Q: What does r2SCAN+rVV10 give for C12H12F3NO3S (P1, triclinic)?
A: The bulk modulus is 13 GPa.

Task: estimate the r²SCAN result for Pd2Ag2Al (I4/mmm).
Answer: permittivity at 633 nm (ε1) -9.4 and permittivity at 633 nm (ε2) 10

Task: estimate the HSE result for Na3Zn2RhO6 (C2/m).
Answer: calculated least direct gap 1.10 eV

Task: estimate the r²SCAN result for BaPt4Al6 (P-6m2, hexagonal).
Answer: interband ε2 (0.5 eV) 94, interband ε2 (0.75 eV) 73, interband ε2 (1 eV) 47, interband ε2 (1.25 eV) 24, interband ε2 (1.5 eV) 20 and interband ε2 (2 eV) 13

Task: estimate the r²SCAN result for Ti7Ni6 (R-3m).
Answer: bulk modulus 164 GPa

Q: What does r²SCAN give for ScTi4N6 (Cmcm, orthorhombic)?
A: The mean Bader charge (Sc) is 1.92 e, the mean Bader charge (Ti) is 2.01 e and the mean Bader charge (N) is -1.66 e.

Task: estimate the r2SCAN+rVV10 result for Y6Sn2BiSe3 (C2/m, monoclinic).
Answer: resistivity times mean free path along worst axis 40.3 ×10⁻¹⁶ Ω m²

Task: estimate the HSE result for ordered Ba0.25Ca0.75F2 (Pm-3m, cubic).
Answer: calculated least direct gap 8.96 eV and calculated band gap with spin-orbit coupling 8.56 eV

Q: What does r²SCAN give for Ba5Mg4Ga (P4/mmm, tetragonal)?
A: The shear modulus is 12.4 GPa, the Young's modulus is 30.3 GPa, the Poisson ratio is 0.22, the density is 3.54 g/cm³, the hydrostatic bulk modulus is 18.2 GPa and the universal anisotropy index is 1.4.

Q: What does r²SCAN give for Y2Mg3Cu4 (C2/m, monoclinic)?
A: The interband ε2 (0.5 eV) is 91, the interband ε2 (0.75 eV) is 53, the interband ε2 (1 eV) is 36, the interband ε2 (1.25 eV) is 27, the interband ε2 (1.5 eV) is 24 and the interband ε2 (2 eV) is 14.

Q: What does r²SCAN give for VFe2Pd9 (P4/mmm, tetragonal)?
A: The field gradient Vzz (V) is -1.77 ×10²¹ V/m², the field gradient's asymmetry (V) is 0.00, the quadrupole coupling size (V) is 2.23 MHz, the highest NQR line (V) is 0.477 MHz, the field gradient Vzz (Fe) is 0.49 ×10²¹ V/m² and the field gradient's asymmetry (Fe) is 0.00.

Task: estimate the r²SCAN result for TaRu2Au (P4/mmm).
Answer: reflectance (450 nm) 63 %, reflectance (550 nm) 62 %, reflectance (633 nm) 60 % and reflectance (650 nm) 60 %

Q: What does r²SCAN give for Sr2Ir3CuGe4 (P-4m2)?
A: The absorption of a small sphere in water (400 to 700 nm) is 27 μm²/μm³ and the absorption of a small sphere in water (700 to 1350 nm) is 4.6 μm²/μm³.

Task: estimate the r2SCAN+rVV10 result for Na2Ag2NpTe4 (C2/m, monoclinic).
Answer: nearest neighbours (Ag–Te) 2.78 Å, nearest neighbours (Np–Te) 3.06 Å and nearest neighbours (Na–Te) 3.19 Å

Q: What does r²SCAN give for NdMnSbO (P4/nmm, tetragonal)?
A: The mean spins with what they induce (Mn) is 4.51 μB.

Q: What does r2SCAN+rVV10 give for the 119Sn Mössbauer spectrum of In2Sn2Se5 (C2/m)?
A: The isomer shift against CaSnO3 or SnO2 (Sn) is 3.32 mm/s, the quadrupole splitting (Sn) is 0.63 mm/s, the field gradient Vzz (Sn) is -7.57 ×10²¹ V/m² and the field gradient's asymmetry (Sn) is 0.22.

Task: estimate the r2SCAN+rVV10 result for BaAuSb (I41md, tetragonal).
Answer: mean Bader charge (Ba) 1.35 e, mean Bader charge (Au) -0.82 e and mean Bader charge (Sb) -0.53 e

Task: estimate the HSE result for orthorhombic LuGaO3.
Answer: calculated least direct gap 5.74 eV and calculated band gap with spin-orbit coupling 5.69 eV

Q: What does r²SCAN give for Ba2GdO3Br (P4/nmm)?
A: The volume is 21.8 Å³/atom.

Q: What does r2SCAN+rVV10 give for C7H6BrNO (P212121)?
A: The quadrupole coupling size (N) is 4.92 MHz, the highest NQR line (N) is 4.62 MHz, the field gradient Vzz (Br) is 71.7 ×10²¹ V/m², the field gradient's asymmetry (Br) is 0.08, the quadrupole coupling size (Br) is 535 MHz and the highest NQR line (Br) is 268 MHz.

Q: What does r2SCAN+U give for NaBaFeAmO6 (F-43m, cubic)?
A: The magnetisation is 0.69 T.

Q: What does r²SCAN give for Mg3Zn2 (Immm)?
A: The mean Bader basin volume (Mg) is 7.9 Å³ and the mean Bader basin volume (Zn) is 35.8 Å³.

Q: What does r²SCAN give for Nb3C2 (Fddd, orthorhombic)?
A: The elastic constant (C44) is 127 GPa, the elastic constant (C55) is 111 GPa and the elastic constant (C66) is 121 GPa.

Q: What does r²SCAN give for ordered VW0.5Mo2.5 (I4/mmm, tetragonal)?
A: The reflectance (450 nm) is 57 %, the reflectance (550 nm) is 58 %, the reflectance (633 nm) is 60 % and the reflectance (650 nm) is 61 %.

Task: estimate the r²SCAN result for Re6P13 (R-3).
Answer: calculated band gap with spin-orbit coupling 0.00 eV

Measurements on RbNdP4O12 (C2/c) find a volume of 13.67 Å³/atom (diffraction).
Task: estimate the r²SCAN result for RbNdP4O12 (rubidium neodymium tetraphosphate) (C2/c, monoclinic).
Answer: volume 14.0 Å³/atom

Q: What does r²SCAN give for Y2NiGa3 (Pmm2, orthorhombic)?
A: The energy of formation is -0.70 eV/atom.

Task: estimate the r²SCAN result for Sc2InIrO8 (Cmmm, orthorhombic).
Answer: elastic constant (C11) 380 GPa, elastic constant (C12) 38.8 GPa, elastic constant (C13) 140 GPa, elastic constant (C22) 309 GPa, elastic constant (C23) 118 GPa and elastic constant (C33) 338 GPa

Q: What does r2SCAN+rVV10 shifted to the HSE06 gap give for C10H6F2N4 (P-1)?
A: The calculated onset above band gap is 0.04 eV, the onset of direct absorption at 10 per μm is 2.45 eV, the direct absorption at 589 nm is 0.00 per μm and the efficiency of an ideal solar cell 0.5 μm thick by direct absorption is 12.6 %.

Q: What does r2SCAN+U give for Ce4UO10 (I4/m, tetragonal)?
A: The energy of formation is -3.77 eV/atom.

Task: estimate the r2SCAN+rVV10 result for Ca2GaSbP (P21/m, monoclinic).
Answer: mean interband ε2 from 800 to 2500 nm 3.8

Task: estimate the r²SCAN result for YIrAl5 (P4/mmm, tetragonal).
Answer: volume 18.1 Å³/atom